Compound	Space group	System	measured	Method	Remark	Result
G-phase Al12Mn	-	uniaxially strained by +0.75% along [111]	unstrained Al12Mn (1/0 cubic approximant, Im-3): a = 7.5 Å	r²SCAN	-	a 7.418 angstrom; ρ 3.081 g/cm^3; mean nearest-neighbour distance 2.644 angstrom; shortest Al–X distance (X in the first shell) 2.637 angstrom; first-shell Al bond distance (max.) 2.902 angstrom; average strain perpendicular to the loading direction -0.131 %
C28H16S2	P21/c	at 3 GPa	C28H16S2 (P21/c): a = 12.339, b = 4.748, c = 16.949 Å (single crystal, 113 K, single-crystal X-ray diffraction, on the paper's own axes)	r²SCAN+D3(BJ)	-	a 11.90 angstrom; lattice parameter b 4.464 angstrom; unit-cell edge length c 15.73 angstrom; ρ 1.743 g/cm^3; mean nearest-neighbour distance 1.189 angstrom; shortest S–X distance (X in the first shell) 1.735 angstrom
CrWN2	Cm	-1.5% biaxial strain in the (001) plane	-	PBEsol	-	a 4.835 angstrom; lattice parameter b 2.832 angstrom; unit-cell edge length c 5.554 angstrom; ρ 12.04 g/cm^3; mean nearest-neighbour distance 2.080 angstrom; shortest N–X distance (X in the first shell) 2.069 angstrom
MnPdNi	C2/m	at 5 GPa	-	r²SCAN	-	a 9.329 angstrom; lattice parameter b 2.792 angstrom; unit-cell edge length c 6.333 angstrom; ρ 9.387 g/cm^3; mean nearest-neighbour distance 2.511 angstrom; shortest Mn–X distance (X in the first shell) 2.464 angstrom
Ba9Ge4O	I4/m, No. 87	-	-	HSE06	-	a 13.51 angstrom; unit-cell edge length c 5.582 angstrom; ρ 5.026 g/cm^3; mean nearest-neighbour distance 3.069 angstrom; shortest O–X distance (X in the first shell) 2.716 angstrom; first-shell O bond distance (max.) 2.791 angstrom
S7TeW3Zr	P3m1, No. 156	P = 2 GPa	-	r²SCAN+D3(BJ)	-	a 3.282 angstrom; unit-cell edge length c 24.47 angstrom; ρ 7.235 g/cm^3; mean nearest-neighbour distance 2.466 angstrom; shortest Zr–X distance (X in the first shell) 2.502 angstrom; first-shell Zr bond distance (max.) 2.506 angstrom
ordered In0.6Ga0.4As0.2Sb0.8	R3m, No. 160	biaxially strained by +1% in the (0001) plane	-	r²SCAN	-	a 4.499 angstrom; unit-cell edge length c 54.38 angstrom; ρ 5.465 g/cm^3; mean nearest-neighbour distance 2.679 angstrom; shortest As–X distance (X in the first shell) 2.465 angstrom; first-shell As bond distance (max.) 2.719 angstrom
ordered In0.4Ga0.6N	R3m, No. 160	-	-	r²SCAN	-	a 3.322 angstrom; unit-cell edge length c 41.07 angstrom; ρ 6.460 g/cm^3; mean nearest-neighbour distance 1.995 angstrom; shortest In–X distance (X in the first shell) 2.099 angstrom; first-shell In bond distance (max.) 2.175 angstrom
CuSn3O4	P4mm	-	-	r²SCAN+rVV10	-	a 3.798 angstrom; unit-cell edge length c 18.00 angstrom; ρ 6.188 g/cm^3; mean nearest-neighbour distance 2.111 angstrom; shortest Cu–X distance (X in the first shell) 1.929 angstrom; first-shell Cu bond distance (max.) 1.939 angstrom
As3KZn4	P4/mmm, No. 123	-	-	HSE06	-	a 4.162 angstrom; unit-cell edge length c 10.28 angstrom; ρ 4.899 g/cm^3; mean nearest-neighbour distance 2.660 angstrom
Bi2Te3	R-3m, No. 166	-	a = 4.38, c = 30.45 Å (tetradymite, 298 K), density 7.8587 g/cm³	r²SCAN	-	a 4.437 angstrom; unit-cell edge length c 29.58 angstrom; ρ 7.909 g/cm^3; mean nearest-neighbour distance 3.145 angstrom
B1 CTa	-	-	a = 4.459 Å (X-ray diffraction), density 14.5 g/cm³ (fcc)	r²SCAN	-	a 4.462 angstrom; ρ 14.43 g/cm^3; mean nearest-neighbour distance 2.231 angstrom; shortest Ta–X distance (X in the first shell) 2.231 angstrom; first-shell Ta bond distance (max.) 2.231 angstrom
Ba3Fe2O9Sr	P-3m1, No. 164	-	-	PBEsol	-	a 5.658 angstrom; unit-cell edge length c 7.341 angstrom; ρ 6.162 g/cm^3; mean nearest-neighbour distance 2.045 angstrom
Mn3Pt2Fe3	R-3m	at 4.5 GPa	-	PBEsol	not the ground state	a 4.105 angstrom; unit-cell edge length c 20.30 angstrom; ρ 12.15 g/cm^3; mean nearest-neighbour distance 2.512 angstrom; shortest Fe–X distance (X in the first shell) 2.512 angstrom; first-shell Fe bond distance (max.) 2.560 angstrom
HfTe2	P6_3mc, No. 186	-	-	r²SCAN+D3(BJ)	-	a 3.969 angstrom; unit-cell edge length c 13.72 angstrom; ρ 7.692 g/cm^3; mean nearest-neighbour distance 2.878 angstrom
C3H12GaN	R3m, No. 160	-	a = 9.297, c = 6.665 Å (150 K, diffraction)	rVV10	doubtful	a 9.069 angstrom; unit-cell edge length c 6.569 angstrom
Ba8Sn3GeP8	P1	-	-	r²SCAN	-	a 7.671 angstrom; lattice parameter b 8.763 angstrom; unit-cell edge length c 9.723 angstrom; ρ 4.671 g/cm^3; mean nearest-neighbour distance 2.743 angstrom; shortest P–X distance (X in the first shell) 2.304 angstrom
Co10Mn8NiPd	I4/mmm, No. 139	P = 2.5 GPa	-	PBEsol	-	a 3.937 angstrom; unit-cell edge length c 28.45 angstrom; ρ 8.991 g/cm^3; mean nearest-neighbour distance 2.405 angstrom; shortest Co–X distance (X in the first shell) 2.357 angstrom; first-shell Co bond distance (max.) 2.807 angstrom
Au2Co3Mn2NNi	Fmm2, No. 42	biaxially strained by -0.75% in the (001) plane	-	r²SCAN	-	a 7.336 angstrom; lattice parameter b 7.722 angstrom; unit-cell edge length c 7.761 angstrom; ρ 11.38 g/cm^3; mean nearest-neighbour distance 2.123 angstrom; shortest Co–X distance (X in the first shell) 1.965 angstrom
Ca3N6W2	I4/mmm, No. 139	-	-	r²SCAN	-	a 3.893 angstrom; unit-cell edge length c 19.73 angstrom; ρ 6.351 g/cm^3; mean nearest-neighbour distance 2.051 angstrom; shortest W–X distance (X in the first shell) 1.813 angstrom; first-shell W bond distance (max.) 1.988 angstrom
AuBaScTe3	Cmcm, No. 63	biaxially strained by -2.4% in the (001) plane	-	HSE06	-	a 4.283 angstrom; lattice parameter b 14.49 angstrom; unit-cell edge length c 11.36 angstrom; ρ 7.179 g/cm^3; mean nearest-neighbour distance 2.885 angstrom; shortest Sc–X distance (X in the first shell) 2.951 angstrom
Sr2Bi2O2Se3	C2/m	-3% biaxial strain in the (001) plane	-	HSE06	-	a 13.19 angstrom; lattice parameter b 3.971 angstrom; unit-cell edge length c 9.634 angstrom; ρ 6.683 g/cm^3; mean nearest-neighbour distance 2.422 angstrom; shortest Sr–X distance (X in the first shell) 2.435 angstrom
In3Ga4P6As	R3m	+2% biaxial strain in the (0001) plane	-	HSE06	-	a 4.096 angstrom; unit-cell edge length c 68.41 angstrom; ρ 4.431 g/cm^3; mean nearest-neighbour distance 2.440 angstrom; shortest Ga–X distance (X in the first shell) 2.362 angstrom; first-shell Ga bond distance (max.) 2.493 angstrom
cubic CuLaO3	-	-	-	r²SCAN	-	a 3.843 angstrom; ρ 7.329 g/cm^3; mean nearest-neighbour distance 2.081 angstrom
AlB2N2P	P3m1, No. 156	P = 6 GPa	-	HSE06	-	a 2.935 angstrom; unit-cell edge length c 14.69 angstrom; ρ 3.260 g/cm^3; mean nearest-neighbour distance 1.690 angstrom; shortest B–X distance (X in the first shell) 1.513 angstrom; first-shell B bond distance (max.) 1.948 angstrom
MnNa2Se4Sn	I-4, No. 82	uniaxially strained by +2.4% along [001]	-	PBEsol	-	a 6.781 angstrom; unit-cell edge length c 9.874 angstrom; ρ 3.917 g/cm^3; mean nearest-neighbour distance 2.588 angstrom; shortest Se–X distance (X in the first shell) 2.465 angstrom; first-shell Se bond distance (max.) 2.974 angstrom
As4BGa4Sb	R3m, No. 160	-	-	r²SCAN	-	a 3.966 angstrom; unit-cell edge length c 48.81 angstrom; ρ 5.329 g/cm^3; mean nearest-neighbour distance 2.397 angstrom
FePdNi6	P-6m2	-	-	PBEsol	-	a 5.017 angstrom; unit-cell edge length c 4.075 angstrom; ρ 9.615 g/cm^3; mean nearest-neighbour distance 2.475 angstrom
CoMoW	Imm2, No. 44	-	-	PBEsol	-	a 2.658 angstrom; lattice parameter b 3.451 angstrom; unit-cell edge length c 9.066 angstrom; ρ 13.52 g/cm^3; mean nearest-neighbour distance 2.579 angstrom
BiLaNdO2	P4/mmm, No. 123	-	-	PBEsol	-	a 3.977 angstrom; unit-cell edge length c 13.94 angstrom; ρ 7.896 g/cm^3; mean nearest-neighbour distance 2.575 angstrom
Nb2Ta	Cmmm, No. 65	-	-	r²SCAN	-	a 4.673 angstrom; lattice parameter b 14.01 angstrom; unit-cell edge length c 3.306 angstrom; ρ 11.25 g/cm^3; mean nearest-neighbour distance 2.848 angstrom
Ag2Cr2O7	C2/m, No. 12	-	Ag2Cr2O7 (P-1): density 4.77 g/cm³ (triclinic)	r²SCAN	-	a 7.325 angstrom; lattice parameter b 9.041 angstrom; unit-cell edge length c 4.897 angstrom; ρ 4.541 g/cm^3; mean nearest-neighbour distance 1.770 angstrom; conventional unit-cell parameter β 103.2 degrees